Calculated properties

Q: What does DFT (PBEsol) give for NiWO4 (space group P2/c) (+2% biaxial strain in the (001) plane) (remark: not the ground state)?
A: The volume is 10.6 Å³/atom.
Experimentally, unstrained NiWO4 (P2/c) has a volume of 10.65 Å³/atom (diffraction).

Q: What does r2SCAN+D3(BJ) give for As4SeS3Br4 (space group Cm)?
A: The volume is 26.3 Å³/atom.

Task: estimate the MACE-MPA-0 (machine-learned potential) result for TaRuFe4 (space group F-43m).
Answer: volume 12.9 Å³/atom

Task: estimate the PET-OMat-S (machine-learned potential) result for MnP-type PdSi.
Answer: volume 15.1 Å³/atom
When it is measured, the volume is 14.65 Å³/atom (diffraction).

Task: estimate the DFT (PBEsol) result for La2Ni3PdAs4 (lanthanum nickel palladium arsenide) (space group C222, orthorhombic).
Answer: volume 17.3 Å³/atom

Q: What does optB86b-vdW give for ZrIrAuIn intermetallic (space group F-43m, cubic)?
A: The volume is 18.3 Å³/atom.

Task: estimate the TPSSh result for K2PbHfTe4 (potassium lead hafnium telluride) (space group P2/m, monoclinic).
Answer: volume 35.5 Å³/atom

Q: What does vdW-DF2 give for Al2SnSe (aluminum tin selenide) (space group I-42d, tetragonal)?
A: The volume is 30.5 Å³/atom.

Task: estimate the DFT-LDA result for Pt (space group Cmcm).
Answer: volume 14.8 Å³/atom
In the lab, Pt (Fm-3m) shows a volume of 15.08 Å³/atom (diffraction).

Task: estimate the r2SCAN meta-GGA result for AlB2N3 (space group P-4m2, tetragonal) ((001)-plane biaxial strain: +1%).
Answer: volume 7.4 Å³/atom

Task: estimate the PET-MAD-S 1.6 (machine-learned potential) result for MgAg2TiSe4 (magnesium silver titanium selenide) (space group I-4, tetragonal).
Answer: volume 26.0 Å³/atom

Q: What does r2SCAN meta-GGA give for Mn3GaN (manganese gallium nitride) (space group P4/mmm, tetragonal) (remark: not the ground state)?
A: The volume is 12.5 Å³/atom.
Measurements on Mn3GaN (Pm-3m) find a volume of 11.85 Å³/atom (diffraction).

Q: What does r2SCAN+rVV10 give for PtZrHfTe5S (space group Cm, monoclinic)?
A: The volume is 28.4 Å³/atom.

Q: What does PET-OMAD-S+D3(BJ) (machine-learned potential) give for PbZn2Te3 (space group Imm2)?
A: The volume is 32.0 Å³/atom.

Task: estimate the DFT (PBEsol) result for Ti5Cu intermetallic (space group P4/mmm, tetragonal).
Answer: volume 15.7 Å³/atom

Q: What does SevenNet-l3i5+D3(BJ) (machine-learned potential) give for NaLi2Au3C6 (sodium lithium gold carbide) (space group R32, rhombohedral)?
A: The volume is 16.6 Å³/atom.

Task: estimate the MACE-MPA-0+D3(BJ) (machine-learned potential) result for Sr2AlNbO6 (strontium aluminum niobium oxide) (space group I4/m, tetragonal) (uniaxial strain ε = -2.4% along [110]).
Answer: volume 11.8 Å³/atom

Task: estimate the r2SCAN meta-GGA result for In4Al3P6Bi (space group Cm, monoclinic).
Answer: volume 24.8 Å³/atom

Q: What does vdW-DF3-opt2 give for CaCdCu4 intermetallic (space group F-43m, cubic)?
A: The volume is 15.2 Å³/atom.

Task: estimate the MS-PBEl result for Mg3BN3 (space group P4/mmm, tetragonal) (at p = 16 GPa).
Answer: volume 9.8 Å³/atom
In the lab, Mg3BN3 (P63/mmc) at ambient pressure shows a volume of 12.46 Å³/atom (diffraction).

Task: estimate the HSE06 hybrid DFT result for TiNbMoCu intermetallic (space group F-43m, cubic) ((001)-plane biaxial strain: +1%).
Answer: volume 15.6 Å³/atom

Q: What does DFT-LDA give for FeRuB2 (iron ruthenium boride) (space group Imm2, orthorhombic)?
A: The volume is 9.1 Å³/atom.

Task: estimate the rSCAN result for SrSiO3 (space group Pm-3m, cubic) (at p = 10 GPa).
Answer: volume 9.5 Å³/atom
When SrSiO3 (C2/c) at ambient pressure is measured, the volume is 14.87 Å³/atom (293 K, diffraction).

Q: What does r2SCAN meta-GGA give for BaPtF6 (barium platinum fluoride) (space group R-3m, rhombohedral)?
A: The volume is 14.7 Å³/atom.

Q: What does HSE06 hybrid DFT give for SrMgCu2Cd2 intermetallic (space group P-3m1, trigonal)?
A: The volume is 22.8 Å³/atom.

Task: estimate the TM result for Ba3SrTa2O9 (space group P-3m1) (-1.2% biaxial strain in the (10-10) plane).
Answer: volume 15.4 Å³/atom
As measured, unstrained Ba3SrTa2O9 (P63/mmc) has a volume of 16.34 Å³/atom (diffraction).

Task: estimate the HISS result for Ga4In2AsP3Sb2 (space group C2, monoclinic).
Answer: volume 24.7 Å³/atom

Q: What does PET-MAD-S 1.6+D3(BJ) (machine-learned potential) give for ordered CrS1.5Se0.5 (space group P3m1, trigonal)?
A: The volume is 16.9 Å³/atom.

Q: What does HSE06 hybrid DFT give for Y3MoO6 (yttrium molybdenum oxide) (space group R-3, rhombohedral)?
A: The volume is 14.0 Å³/atom.

Task: estimate the HSE03+SOC result for Zr4N3O (space group Cmmm).
Answer: volume 11.9 Å³/atom

Task: estimate the PET-OMAD-S (machine-learned potential) result for Al5N2P3 (space group R3m).
Answer: volume 16.1 Å³/atom

Task: estimate the DFT (PBEsol) result for RuRb2ClBr5 (space group I4mm, tetragonal).
Answer: volume 29.8 Å³/atom